Computed values

Sc2Hf2Al3 (P6/mmm) was studied in PBEsol, where its theoretical density equals 6.513 g/cm^3, its average nearest-neighbor distance ⟨dNN⟩ equals 2.803 Å, its cell parameter a equals 5.381 Å, its c equals 5.368 Å and its Hf-site bond length averaged over the 8 nearest neighbours equals 2.928 Å.
Within vdW-DF-C09, CuZnSn2O6 (R3) is found to have a total magnetic moment per atom of 0.10 Bohr magnetons per atom.
Within PBEsol, nickel disilicide (Fm-3m) (remark: without LO-TO splitting) is found to have a top zone-centre optical mode of 330 cm⁻¹.
Within HSE06, Al4SbPS3 (P-6m2) (with the lattice vectors of Al4AsPS3) (remark: doubtful: the step to a band edge, which was taken from another method's bands, may not hold here) is found to have a theoretical band gap of 0.00 eV.
Within LDA, PbGe (F-43m) is found to have a bulk modulus B of 47 GPa.
Within PBE+D3(BJ), GaAlNAs (R3m) (uniaxial strain ∥ [0001]: +1%) is found to have an electronic DOS in a window of about ±0.2 eV centered on the Fermi energy of 0.164 states/eV per atom and a mean magnitude of the group velocity on the Fermi surface of 4.956 10⁵ m/s.
Within SevenNet-0 (machine-learned potential), lead hexafluorosilicate (R-3) is found to have a V/N of 15.7 Å^3/atom.
Within PBEsol, ordered Ga0.5Al0.5N (P-4m2) is found to have a V/N of 10.9 Å^3/atom.
Fe2Mn3Ni3 (Pmmm) was studied in PBEsol (remark: doubtful), where its V/N equals 10.7 Å^3/atom.
PbSn2SSe2 (P-3m1) (-1.2% biaxial strain in the (11-20) plane) was studied in PET-OMat-S (machine-learned potential) (remark: without LO-TO splitting), where its top zone-centre optical mode equals 188 cm⁻¹.
Within PBE, LaSb2As3 (P-6m2) ((10-10)-plane biaxial strain: +0.75%) is found to have an E(ε) − E(0) of 0.895 meV per atom and a ⟨σ∥⟩ (tension positive) of 0.750 GPa.
Si2GeSb4 (P21/m) was studied in PET-OMAD-S (machine-learned potential), where its V/N equals 31.3 Å^3/atom.
Within PBE, Ta8C3N5 (Pmm2) (Pmm2 ordered phase, 42% dissimilar pairs) is found to have a V/N of 11.0 Å^3/atom.
Within LDA, HfPtS4 (P2/m) ((100)-plane biaxial strain: -3.6%) (remark: doubtful) is found to have a CBM effective mass of 0.63 m0.
Within PET-OMat-S (machine-learned potential), MnRhAs (P-62m) is found to have a V/N of 15.0 Å^3/atom. Experimentally, MnRhAs (P-62m) has a volume of 15.02 Å³/atom (diffraction).
titanium orthosilicate (I41md) ((100)-plane biaxial strain: +1.5%, cell clamped out of plane) was studied in PBE, where its average nearest-neighbor distance ⟨dNN⟩ equals 1.818 Å, its d_min(O–first shell) equals 1.760 Å and its longest O bond length in the first coordination shell equals 2.015 Å.
ordered Ge2.5Si0.5N4 (R-3m) ((0001)-plane biaxial strain: -1.6%) was studied in PBEsol, where its strain component in the direction normal to (0001) equals 0.498 %.
Within PBE+D3(BJ), CuTlSe2 (I-42d) (-0.75% biaxial strain in the (001) plane) is found to have an E(ε) − E(0) of 0.444 meV per atom and a ⟨σ∥⟩ (tension positive) of -0.371 GPa.
Within PBEsol, PtMn (P4/mmm) (uniaxial strain ∥ [001]: +1%) (remark: doubtful: the run may have ended in a false, metastable or unconverged electronic or spin state) is found to have a cell parameter a of 2.732 Å, a c of 3.733 Å, a theoretical density of 14.90 g/cm^3, an average nearest-neighbor distance ⟨dNN⟩ of 2.686 Å, a d_min(Mn–first shell) of 2.686 Å and a longest Mn bond length in the first coordination shell of 2.732 Å. Experiment gives unstrained PtMn (P4/mmm) a = 2.726, c = 3.712 Å (diffraction).
ordered W0.5Mo0.5S0.25Se1.75 (Pm) ((001)-plane biaxial strain: +4.5%) was studied in r²SCAN+D3(BJ), where its directionally averaged hole effective mass (harmonic mean) equals 0.682 m0, its E(ε) − E(0) equals 55.93 meV per atom and its ⟨σ∥⟩ (tension positive) equals 9.329 GPa.
CuAu-ordered GaAs0.5Sb0.5 was studied in r2SCAN, where its formation energy per atom equals -0.31 eV per atom.
Within PET-MAD-S 1.6 (machine-learned potential), CuAsN2 (I-42d) is found to have an elastic stiffness coefficient c44 of 99.28 GPa, a Poisson's ratio (Hill) of 0.299, a speed of sound (longitudinal, polycrystalline) of 6.496 km/s, a vt (polycrystal) of 3.480 km/s and a Debye temperature from elastic wave velocities of 520.2 K.
Within PBEsol+D3(BJ), Li4OS (P-43m) is found to have a directionally averaged hole effective mass (harmonic mean) of 1.786 m0.
Within MACE-MPA-0 (machine-learned potential), ordered Zr0.5Ti0.5Si (Pmn21) ((001)-plane biaxial strain: -2.4%) is found to have a V/N of 15.7 Å^3/atom.
TiSiC2 (P63mc) ((11-20)-plane biaxial strain: +1.6%, cell clamped out of plane) was studied in PET-MAD-S 1.6+D3(BJ) (machine-learned potential), where its E(ε) − E(0) equals 7.995 meV per atom and its ⟨σ∥⟩ (tension positive) equals 6.714 GPa.
ordered InP0.5Sb0.5 (P3m1) (uniaxial strain ∥ [0001]: +1%) was studied in LDA (remark: without LO-TO splitting), where its top zone-centre optical mode equals 298 cm⁻¹.
Within PBEsol, β-quartz silica ((0001)-plane biaxial strain: -0.8%) is found to have an E(ε) − E(0) of 0.865 meV per atom and a ⟨σ∥⟩ (tension positive) of -1.148 GPa.
In3GaSe3S (P3m1) (at 2 GPa) was studied in PBE+D3(BJ) (remark: without LO-TO splitting), where its top zone-centre optical mode equals 284 cm⁻¹.
D022 VPt3 (I4/mmm) was studied in PBEsol, where its theoretical density equals 18.33 g/cm^3, its average nearest-neighbor distance ⟨dNN⟩ equals 2.716 Å, its cell parameter a equals 3.841 Å, its c equals 7.813 Å and its Pt-site bond length averaged over the 12 nearest neighbours equals 2.731 Å. Experiment gives it a = 3.861, c = 7.824 Å (diffraction).
Rb4VSbO5 (Cm) was studied in PBE+U, where its cell parameter a equals 10.47 Å, its lattice constant b equals 6.731 Å, its c equals 8.078 Å and its angle between the a and c axes of the conventional cell equals 99.40 °.
ordered Ga0.5Al1.5S3 (R3) ((0001)-plane biaxial strain: -0.8%) was studied in PBE, where its V/N equals 17.6 Å^3/atom.
ordered RuGe0.75Si0.25 (R3) was studied in PBE, where its cell parameter a equals 6.892 Å, its c equals 8.333 Å, its theoretical density equals 9.450 g/cm^3, its average nearest-neighbor distance ⟨dNN⟩ equals 2.444 Å, its d_min(Ge–first shell) equals 2.461 Å and its longest Ge bond length in the first coordination shell equals 3.047 Å.